Calculated properties

HSE06 gives a (1 0 0)-oriented surface of Ga$_2$MoNb$_2$ [P4/mbm] (10.1 Å thick film) (remark: doubtful: it includes the strain energy of another functional's geometry) a surface energy of 2.66 J/m2.

SevenNet-l3i5 (machine-learned potential) gives the point defect $\mathrm{Ti_{Zr}}^{0}$ in ordered SrZr$_{0.5}$Ti$_{0.5}$O$_3$ [C2/m] (pure-element reservoirs, 40-atom supercell) a defect formation energy of 0.64 eV.

PBEsol predicts that Ag$_5$Pt [Pm] has a lattice constant a of 2.853 Å, a lattice constant b of 4.667 Å, a lattice constant c of 7.500 Å, a density of 12.46 g/cm³, a mean distance to the nearest neighbour of 2.808 Å and a mean distance from Pt to its 12 nearest neighbours of 2.837 Å.

HISS gives a (11$\bar{2}$0)-oriented surface of BaF$_6$V$_2$ [P$\bar{3}$1m] (5.5 Å thick film) (remark: not the ground state) a net moment of 0.67 μB/atom.

PBEsol predicts that a (1 0 0)-oriented surface of CuNi$_2$Ti [Pmmn] (8.3 Å thick film) has a surface energy of 2.20 J/m2.

r2SCAN gives Tl4Cr2F2ICl5 [C2/m] a density of 5.704 g/cm³, a mean distance to the nearest neighbour of 2.597 Å, a lattice constant a of 6.832 Å, a lattice constant b of 16.80 Å, a lattice constant c of 6.795 Å and a β of the conventional cell of 109.3 °.

PBEsol predicts that a (10$\bar{1}$0)-oriented surface of Al$_2$In$_3$Ti$_3$ [P$\bar{6}$2m] (19.2 Å thick film) has a surface energy of 1.45 J/m2.

MS0 predicts that C substituting for N in Y2SnN [P63/mmc] (1 in 8) (remark: doubtful: it includes the strain energy of another functional's geometry) has a substitution energy of 2.32 eV.

LDA predicts that the point defect $\mathrm{As_{Se}}$ (site 1 of 3) in ordered GaSe$_{0.375}$S$_{0.625}$ [P1] (1-in-6 replacement) (remark: doubtful: it includes the strain energy of another functional's geometry) has a substitution energy of 1.70 eV.

WC predicts that the point defect $\mathrm{Hf_{Ti}}^{0}$ in ordered Hf$_{0.5}$Ti$_{0.5}$Cr$_2$ [F$\bar{4}$3m] (supercell of 24 atoms) has a density of states within about 0.4 eV of the Fermi level of 0.713 states/eV per atom.

r2SCAN predicts that a neutral Al-on-Cu antisite (next to 5 Al and 3 Ni) in Pt2NiCu2Al7 [Cm] (36-atom cell) has a mean outward shift of the defect site's first shell of neighbours of 0.078 Å and a largest shift of a host atom of 0.216 Å.

PBEsol gives a (1 1 1)-oriented surface of NNi$_8$ [Fm$\bar{3}$m] (8.2 Å thick film) a surface energy of 2.26 J/m2.

PBEsol predicts that the neutral Va$_{\mathrm{Co}}$ defect in Co$_2$CeP$_2$ [I4/mmm] (25-atom cell) has a mean outward shift of the defect site's first shell of neighbours of -0.090 Å and a largest shift of a host atom of 0.090 Å.

PBEsol gives a (001) film of Ti5WRu6 (about 13 Å thick ({110} on the underlying cubic axes), with Ir for the outermost Ru) a mean distance to the nearest neighbour of 2.610 Å, a height between the outermost atoms of 11.18 Å and a distance from a replaced site to the nearest atom of the rest of the film of 2.537 Å.

PBEsol predicts that the (110) surface of Mg5Rh4Pd [P4/mmm] (4.4 Å film) has a density of states within about 0.2 eV of the Fermi level of 1.299 states/eV per atom.

HSE06 predicts that LiAgHgBr4 [I-4] has an elastic constant C44 of 6.58 GPa, an energy of mixing from Li2HgBr4 and Ag2HgBr4 in the I-4 structure of -0.217 meV/atom, a Poisson's ratio (Hill average) of 0.311, a longitudinal speed of sound in a polycrystal of 1.904 km/s, a transverse speed of sound in a polycrystal of 0.998 km/s and an elastic Debye temperature of 104.6 K.

PET-OMAD-S+D3(BJ) (machine-learned potential) gives ordered In$_{0.75}$Al$_{0.25}$Sb$_{0.625}$P$_{0.125}$As$_{0.25}$ [Imm2] a volume of 29.3 Å³/atom.

HSE06 predicts that a (1 1 0)-oriented surface of TaVW$_4$ [P4/mmm] (4.4 Å thick film) (remark: doubtful: it includes the strain energy of another functional's geometry) has a surface energy of 3.46 J/m2.

PBEsol gives the (010) surface of Cd2HgSeTe2 [Cmc21] (7.8 Å film) an ionization energy of 5.30 eV.

SevenNet-l3i5 (machine-learned potential) gives Mo$_3$Ta$_4$W$_2$ [P$\bar{3}$m1] a volume of 16.8 Å³/atom.

r2SCAN predicts that the point defect $\mathrm{V_{Mg}}^{0}$ (next to 12 Mg) in AlCuMg$_{14}$ [P$\bar{6}$m2] (supercell of 48 atoms) has a density of states within about 0.4 eV of the Fermi level of 0.332 states/eV per atom.

r2SCAN gives a (110) thin film of Al$_3$Rh$_2$Ti (approximately 8 Å thick, indexed in the ordered unit cell, with Ru on the outermost Al sites) (remark: doubtful) a largest spin moment on one atom of 2.213 μB.

r2SCAN predicts that PPd$_3$Pt [C2/m] has a density of states within about 0.2 eV of the Fermi level of 0.409 states/eV per atom.

r2SCANh gives layered perovskite distrontium titanate a calculated widest gap near the Fermi level of 3.297 eV and a calculated gap between filled and empty levels of 3.297 eV. In the lab, Sr2TiO4 (I4/mmm) shows a band gap of 3.5 eV (powder, UV-Vis against BaSO4).

PBEsol gives the point defect $\mathrm{Co_{Li}}$ (site 1 of 2) in BeLi$_2$SiTe$_4$ [I$\bar{4}$] (1-in-8 replacement) a net spin moment of the cell of 2 μB and a largest spin moment on one atom of 1.575 μB.

r2SCAN predicts that the point defect $\mathrm{S_{Se}}$ in Sb$_3$SeZr$_5$ [P6$_3$/mcm] (1-in-4 replacement) has a lattice constant a of 8.526 Å, a lattice constant c of 6.126 Å, a mean distance from the doped site to its 6 nearest neighbours of 2.612 Å and a change in volume per atom of -0.577 %.

SevenNet-0 (machine-learned potential) gives OZnZr$_3$ [Cmcm] a bulk modulus of 200 GPa.

r2SCAN predicts that a (1 0 1)-oriented surface of PSnSr$_4$ [P4/mmm] (17.4 Å thick film) has a surface energy of 0.44 J/m2.

PBEsol+DMFT predicts that the point defect $\mathrm{Al_{V}}^{0}$ in Al$_2$MnV [P4/mmm] (supercell of 32 atoms) has a largest lasting moment of a d shell in the paramagnet of 2.720 μB and a largest instantaneous moment of a d shell of 3.062 μB.

EV93 gives the point defect $\mathrm{Ir_{Co}}$ in CoCuNiSi [F$\bar{4}$3m] (1-in-8 replacement) (remark: doubtful) a net spin moment of the cell of 2.765 μB and a largest spin moment on one atom of 0.440 μB.

HSE06 predicts that a (1 1 0)-oriented surface of AgAu$_2$InMg$_2$Y$_3$ [Amm2] (7.7 Å thick film) has a work function of 3.42 eV.

PBEsol+DMFT gives the point defect $\mathrm{O_{N}}$ in AsN$_2$PV$_4$ [P$\bar{6}$m2] (1-in-8 replacement) a largest lasting moment of a d shell in the paramagnet of 0.400 μB and a largest instantaneous moment of a d shell of 1.870 μB.